First-principles data

AgCu₃ [Pmmm, no. 47] | r²SCAN | polycrystalline transverse sound velocity: 1.977 km s⁻¹ | Debye characteristic temperature from elastic data: 282.5 K
VNO₅ [P4/nmm, no. 129] | rVV10 | E_f: -1.03 eV per atom
carbon (C) [R-3m, no. 166], +3.6% uniaxial strain along [0001] | rVV10 | mean atomic volume: 9.4 A^3/atom [expt.: unstrained C (Fd-3m): volume 5.67 Å³/atom (diffraction)]
Cu₂CoSiSe₄ [Fmm2, no. 42] | PBEsol | mean atomic volume: 20.0 A^3/atom
Sc₂ZrZn [P4/mmm, no. 123] | rev-vdW-DF2 | E_f: -0.22 eV per atom
ScMg₃AlO₆ [R3m, no. 160] | rigid-ion Morse (force field) | mean atomic volume: 11.2 A^3/atom
CdMg₄SSe₄ [I-4m2, no. 119] | r²SCAN | cell parameter a: 4.200 Å | unit cell dimension c: 29.49 Å | density ρ: 3.559 g/cm3 | mean nearest-neighbour distance: 2.550 Å
ScSn₂NbO₆ [Amm2, no. 38] | PBEsol (remark: doubtful) | me*: 0.38 m_0
lithium zinc iodide (Li₂ZnI₄) [Cmmm, no. 65] | PET-OMAD-S+D3(BJ) (machine-learned potential) | bulk modulus B: 25 GPa
Li₃IrO₄ [Cmmm, no. 65] | SevenNet-l3i5 (machine-learned potential) (remark: not the ground state; without LO-TO splitting) | top zone-centre optical mode: 683 1/cm
GaAlBAs₃ [P3m1, no. 156], +3% biaxial strain in the (0001) plane | r²SCAN | cell parameter a: 3.922 Å | unit cell dimension c: 9.355 Å | density ρ: 4.427 g/cm3 | mean nearest-neighbour distance: 2.298 Å | minimum first-shell coordination distance d_min of As: 2.078 Å | d_max from As to its first coordination shell: 2.445 Å
NbMo₂ [Cmcm, no. 63] | r²SCAN | mean atomic volume: 16.4 A^3/atom